DFT results

## C₅H₄Br₂OS₂ in C2/c, #15, at 4 GPa
GLLB-SC results
computed lowest direct bandgap: 3.166 eV

## Na2ZrSeO6 in R-3
HSE06 results
computed lowest direct bandgap: 3.864 eV

## Cd₅SeTe₄ in I4̄m2, #119
PBEsol results
computed lowest direct bandgap: 0.539 eV
lab value: Cd5SeTe4 (alloy, F-43m): band gap = 1.43 eV (photoluminescence)

## La₃NbO₇ in Cmcm, #63
evGW0@r2SCAN results
computed lowest direct bandgap: 4.947 eV

## YbAsO4 in I41/amd, +1.5% uniaxial strain along [001]
HSE12 results
remark: 4f levels left out
computed lowest direct bandgap: 6.457 eV

## C₁₂H₄F₄Cl₂Se₂ in P1̄, #2
DSH results
computed lowest direct bandgap: 4.023 eV

## C₃H₆O in P2₁/c, #14
r2SCAN+D3(BJ) results
computed lowest direct bandgap: 3.954 eV

## Zn₃S₂Se in P6₃mc, #186, at 2 GPa
r2SCAN results
computed lowest direct bandgap: 2.356 eV

## PF₃ in Ama2, #40
LC-ωPBE results
computed lowest direct bandgap: 13.41 eV

## wurtzite-kesterite Ag₂ZnSiS₄, +1.5% uniaxial strain along [001], other dimensions held
PBEsol results
computed lowest direct bandgap: 1.698 eV
lab value: unstrained Ag2ZnSiS4 (monoclinic, Pc): band gap = 3.28 eV (direct)

## SrBi2O6 in P-31m, +3% uniaxial strain along [11-20], other dimensions held
PBEsol results
computed lowest direct bandgap: 1.325 eV

## Ti₂SnPtS₈ in P2/m, #10, -1% biaxial strain in the (001) plane
r2SCAN+D3(BJ) results
computed lowest direct bandgap: 0.829 eV

## BAs in P4₂/mnm, #136, on the lattice of BP
r2SCAN results
computed lowest direct bandgap: 1.266 eV
lab value: unstrained BAs (F-43m): smallest direct gap = 4.12 eV (298 K, ellipsometry)

## RbMgBiCl₆ in P312, #149, at 1.5 GPa
HSE06 results
computed lowest direct bandgap: 5.080 eV
median optical transition energy E_med: 10.22 eV

## CO₂ in Pbcn, #60, at 3 GPa
GW (G0W0@HSE06) results
computed lowest direct bandgap: 10.88 eV

## PbMgSe₂ in Amm2, #38, on the lattice of PbCdSe2
HSE06 results
computed lowest direct bandgap: 1.516 eV